LDA predicts that AlBNP (P-6m2) (under biaxial strain of +0.75% in the (0001) plane) has a theoretical smallest valence-to-conduction band gap at the same k-point of 0.919 eV.
PBE gives Cu4V2ZrSi6 (I4/mmm) a theoretical band gap on the k-point mesh, which may exceed the true gap (0 if below 0.1 eV) of 0.00 eV.
When SiO2 (amorphous) is measured, the electron mass is 0.5 m_e (film, tunnelling effective mass, thermally grown thin oxide, Fowler-Nordheim tunnelling). LDA predicts that stishovite (SiO2) has an electron effective mass m* of 0.46 m_0.
PBEsol gives Ga3InB4O12 (R32) a formation energy of -2.15 eV atom⁻¹.
SevenNet-l3i5 (machine-learned potential) gives CsCuI3 (P63/mmc) a V/N of 39.8 Å³/atom.
PBE+D3(BJ) predicts that Zn2SSe (P3m1) has a theoretical energy band gap of 1.32 eV.
HSE06@PBE predicts that AlGaSe3 (C2/m) has a theoretical energy band gap of 0.86 eV.
SevenNet-l3i5 (machine-learned potential) predicts that a two-dimensional (2D) nanosheet of Sb2Ge3O9 (uniaxial ΔL/L0 = +0.5% along the in-plane direction orthogonal to a shortest lattice vector) has a strain energy Es of 0.037 meV atom⁻¹ and a uniaxial stress as force per unit width (positive for tension) of 0.082 N/m.
PBE gives TaMo2VC4 (R3m) (under biaxial strain of -3% in the (10-10) plane) a density of electronic states g(E) within roughly 0.2 eV on either side of the Fermi level of 0.491 states/eV per atom, a strain energy Es of 37.07 meV atom⁻¹ and an average of the two in-plane principal stresses (tension taken as positive) of -19.54 GPa.
In experiments on PbCsBr3 (Pm-3m), the volume is 40.45 Å³/atom (diffraction). r2SCAN predicts that α-PbCsBr3 has a V/N of 41.8 Å³/atom.
PBE gives ZrHf3O8 (P-42m) (uniaxially strained by +1% along [001]) a unit-cell edge length a of 5.083 Å, a unit-cell parameter c of 5.294 Å, a calculated density of 9.163 g/cm³, an average nearest-neighbor distance of 2.059 Å, a shortest O–X distance (X in the first shell) of 2.053 Å and a distance from oxygen to the furthest atom in its first coordination sphere of 2.080 Å.
PBE+D3(BJ) gives YLaTe6 (Amm2) (under biaxial strain of +1% in the (001) plane, other dimensions fixed) an average nearest-neighbor distance of 3.150 Å, a shortest Te–X distance (X in the first shell) of 3.091 Å and a distance from tellurium to the furthest atom in its first coordination sphere of 3.383 Å.
AM05 gives Ta2O5 (Cmmm) (+1% biaxial strain in the (001) plane) (remark: doubtful) an electron effective mass m* of 0.40 m_0.
When Al2O3 (C2/m) is measured, the band gap is 7.4 eV (θ). r2SCAN gives theta-Al2O3 (C2/m) a theoretical energy band gap of 5.32 eV.
LDA gives Li2AgSn (Fm-3m) an elastic modulus C44 of 51.66 GPa and a ν (Hill average) of 0.320.
PET-MAD-S 1.6 (machine-learned potential) gives BeCd4Te5 (R3m) a min. optical phonon freq. at Γ (imag. as negative) of 18.65 cm^-1.